DFT (r2SCAN) gives La2MnIr3As4 (P-4m2) a volume of 19.1 Å³/atom. PET-OMat-S (machine-learned potential) gives Mg4CuZnGa2 (R-3m) a volume of 17.9 Å³/atom. DFT (PBEsol) predicts that In2AlSb3 (I4/mmm) has a volume of 26.0 Å³/atom. DFT (r2SCAN) predicts that HfTiTl4Al6 (Fmm2) has a volume of 20.7 Å³/atom. MEAM (force field) predicts that Fe4Co3 (I4/mmm) (external pressure of 16 GPa) has a volume of 10.9 Å³/atom. DFT (PBEsol) gives Ba2Cu2HfS5 (C2/m) a volume of 21.2 Å³/atom. DFT (r2SCAN) gives Ta2PtNiCu2Al2 (P-4m2) a volume of 14.2 Å³/atom. DFT (r2SCAN) predicts that Co2Ni2GeSi (P4mm) (remark: doubtful) has a volume of 11.6 Å³/atom. hybrid DFT (HSE06) gives LiNbO3-type zinc metatitanate (uniaxial [0001] strain of +3.6%) a volume of 10.5 Å³/atom. DFT (r2SCAN) predicts that CdBiAsO5 (P-1) (-1.5% biaxial strain in the (001) plane) has a volume of 14.3 Å³/atom. DFT (PBEsol) gives RbInAsH (P6_3mc) a volume of 25.6 Å³/atom. DFT (r2SCAN) predicts that RhAgCu2 (Pmm2) has a volume of 13.6 Å³/atom. DFT (r2SCAN) gives copper silicofluoride (P-31c) a volume of 10.5 Å³/atom. rev-vdW-DF2 gives Hg2SO4 (P2/c) a volume of 17.0 Å³/atom. Experiment gives it a volume of 16.61 Å³/atom (diffraction). DFT (LDA) predicts that Ga4NAs3 (Cm) (external pressure of 5 GPa) has a volume of 18.2 Å³/atom. PET-OMat-S (machine-learned potential) gives Lu6ZnIn2 (P-62m) a volume of 26.2 Å³/atom. PET-OMat-S+D3(BJ) (machine-learned potential) predicts that C4H9NO2Se (P-1) (at 6 GPa) has a volume of 7.3 Å³/atom. r²SCAN+rVV10 gives Ti3PtS4Te4 (P2/m) a volume of 24.1 Å³/atom. MACE-MPA-0 (machine-learned potential) gives La4Ge2SSe (Imma) (Imma-type order, 62% pairs of dissimilar atoms) a volume of 29.0 Å³/atom. PET-OMat-S (machine-learned potential) gives Li2MgSiS2Te2 (C2) a volume of 24.9 Å³/atom. DFT (r2SCAN) gives Ca5Bi2O2 (P4/mmm) a volume of 24.2 Å³/atom. DFT (PBEsol) predicts that AlGaNAs (Pmm2) (Pmm2-type order, 22% pairs of dissimilar atoms) has a volume of 16.0 Å³/atom. GFN1-xTB (tight binding) predicts that RuIr8 (I4/mmm) (uniaxial [100] strain of +3%) has a volume of 15.3 Å³/atom. r²SCAN+D3(BJ)-ATM predicts that C2H8FN4O4P (Cc) has a volume of 9.2 Å³/atom. When it is measured, the volume is 9.40 Å³/atom (120 K, diffraction).